hexagonal tantalum disilicide; r2SCAN; formation energy -0.45 eV atom⁻¹ [experiment: formation enthalpy -28.5 kcal/mol (hexagonal, 298 K)]
monoclinic Li6Rb5B11O22 [C2]; PBE; computed lowest direct bandgap 4.49 eV
perovskite potassium trifluorocuprate(II) [I4/mcm]; vdW-DF-cx; net magnetization 0.00 μB/atom
cubic RhGd [Pm-3m]; revPBE; formation energy -0.76 eV atom⁻¹ [experiment: formation enthalpy -140 kJ/mol (give or take 0.022, by direct synthesis calorimetry)]
Si (elemental silicon); r2SCANh; volume 20.1 Å³/atom [experiment: volume 20.02 Å³/atom (diffraction)]
GaMo4S8 [F-43m]; HSE06; net magnetization 0.08 μB/atom
hexagonal AgGdGe [P-62m]; r2SCAN0; spin magnetic moment of Gd 7.13 μB
monoclinic Re4Si7 [Cm]; r2SCAN; cohesive energy per atom 6.13 eV atom⁻¹
monoclinic Rb4GeP4S12 [C2/c]; AM05; computed bandgap 2.30 eV [experiment: Rb4GeP4S12 (monoclinic): band gap 3.0 eV]
hexagonal close-packed elemental thallium; HSE06+D3; compression modulus 41 GPa [experiment: bulk modulus 36.4 GPa (isothermal)]
cubic InZrPd2 [Fm-3m]; optB86b-vdW; volume 17.8 Å³/atom
B1 strontium monotelluride; revPBE; compression modulus 30 GPa [experiment: bulk modulus 40 GPa (powder, high-pressure X-ray diffraction)]
rhombohedral Na3Li(SO4)2·6H2O [R3c]; HSEsol; shear modulus (isotropic average) 16.6 GPa; tensile modulus (isotropic) 42.7 GPa; isotropic Poisson ratio ν 0.287; elastic tensor component C11 58.3 GPa; elastic tensor component C12 23.2 GPa; elastic tensor component C13 20.1 GPa
orthorhombic Ga2Na2GeS6 [Fdd2], on the r2SCAN structure; HSE06 with spin-orbit coupling; computed lowest direct bandgap 3.86 eV [experiment: band gap 3.1 eV]
monoclinic CdK3B5O10 [P21/c]; PBE0 (remark: it relaxed far from the starting structure); computed lowest direct bandgap 6.26 eV
β-manganous sulfide [F-43m]; SCAN; a-axis length 5.522 Å [experiment: a = 5.59 Å (B3)]